BiLi2TlCl6 [R-3] (at 1 GPa) was studied in DFT-r2SCAN, where its hole effective mass (harmonic mean over directions) equals 0.739 m0.

Within rVV10, C4H20Cl6Ir2O6 [P-1] (at 2 GPa) (remark: doubtful) is found to have a hole effective mass (harmonic mean over directions) of 5.470 m0.

Within GFN1-xTB (tight binding), Mo3S4Se2 [Cm] (remark: doubtful: it relaxed to a cell whose proportions differ from the given one's by over 8%) is found to have a hole effective mass (harmonic mean over directions) of 1.132 m0.

Pt2SnSe6 [C2/m] (+1% uniaxial strain along [010]) was studied in rev-vdW-DF2 (remark: doubtful: the gap is so narrow that the bands may be inverted), where its hole effective mass (harmonic mean over directions) equals 0.333 m0.

C16H11BrO [P21/c] was studied in rVV10, where its hole effective mass (harmonic mean over directions) equals 4.346 m0.

Within PBEsol+D3, C2H7N3S2 [P-1] (at 1 GPa) (remark: doubtful) is found to have a hole effective mass (harmonic mean over directions) of 4.103 m0.

Within DFT-PBEsol, LuY3S4Te2 [P-1] (P-1 order with 43% unlike pairs) is found to have a hole effective mass (harmonic mean over directions) of 0.331 m0 and a ΔE relative to the C2 configuration of 0.708 meV atom⁻¹.

HfMg4SiO8 [P3m1] was studied in DFT-r2SCAN (remark: doubtful), where its hole effective mass (harmonic mean over directions) equals 2.789 m0.

Within PBEsol+D3(BJ), CdBaAsF [P4/nmm] is found to have a hole effective mass (harmonic mean over directions) of 0.349 m0.

Within PBEsol+D3(BJ), ZnCsP [P-6m2] (-2.4% uniaxial strain along [1-100]) is found to have a hole effective mass (harmonic mean over directions) of 0.264 m0, an E_strain of 4.654 meV atom⁻¹ and a uniaxial stress (tension positive) of -2.355 GPa.

A sheet of ordered PbS0.5Se0.5 (-1.6% biaxial strain in its plane) was studied in DFT-r2SCAN (remark: doubtful), where its hole effective mass (harmonic mean over directions) equals 0.190 m0.

ordered Cs0.5K0.5SnAs [P3m1] was studied in MVS, where its hole effective mass (harmonic mean over directions) equals 0.439 m0.

SnZnSSe [P63mc] was studied in vdW-DF-cx, where its hole effective mass (harmonic mean over directions) equals 0.555 m0.

In experiments on MoS2 (2H, P63/mmc), the hole mass is 0.8 m_e (in the basal plane, 20 K, ARPES). 3R-MoS2 [R3m] was studied in GFN1-xTB (tight binding) (remark: doubtful: it relaxed to a cell whose proportions differ from the given one's by over 8%), where its hole effective mass (harmonic mean over directions) equals 0.992 m0.

Sn2MgPbSeS3 [Cm] (on the lattice of PbCdSn2SeS3) was studied in DFT-r2SCAN, where its hole effective mass (harmonic mean over directions) equals 0.190 m0.

CdPbF4 [P4/mmm] (at 20 GPa) was studied in DFT-HSE06 (remark: doubtful), where its hole effective mass (harmonic mean over directions) equals 2.059 m0.

ZnCN2 [P63/mmc] was studied in DFT (LDA) (remark: doubtful), where its hole effective mass (harmonic mean over directions) equals 1.285 m0.

Within r2SCAN+D3(BJ), Xe [P63/mmc] (at 4.5 GPa) is found to have a hole effective mass (harmonic mean over directions) of 0.897 m0.

W3S2Se4 [P3m1] (+1% uniaxial strain along [11-20]) was studied in HLE16, where its hole effective mass (harmonic mean over directions) equals 0.810 m0.

PbCdCl6 [R-3] was studied in DFT-PBEsol (remark: doubtful: two programs disagree under PBEsol), where its hole effective mass (harmonic mean over directions) equals 2.305 m0.

Within DFT-PBEsol, Tl2TeO2F4 [I4/m] is found to have a hole effective mass (harmonic mean over directions) of 1.196 m0, a C11 of 34.56 GPa, a C12 of 19.75 GPa, a C13 of 19.94 GPa and a C33 of 35.09 GPa.

Within SOGGA11, GaBr2 [C2/m] (at 3 GPa) is found to have a hole effective mass (harmonic mean over directions) of 0.870 m0 and a median of the optical transition energies of 6.839 eV.

CsBrCl2 [P63/mmc] (+3% biaxial strain in the (0001) plane) was studied in DFT-r2SCAN (remark: doubtful), where its hole effective mass (harmonic mean over directions) equals 2.304 m0.

Within DFT-r2SCAN, OsKF6 [R-3] is found to have a hole effective mass (harmonic mean over directions) of 5.945 m0, a maximum site-projected spin moment of 2.285 μB and a median of the optical transition energies of 9.220 eV.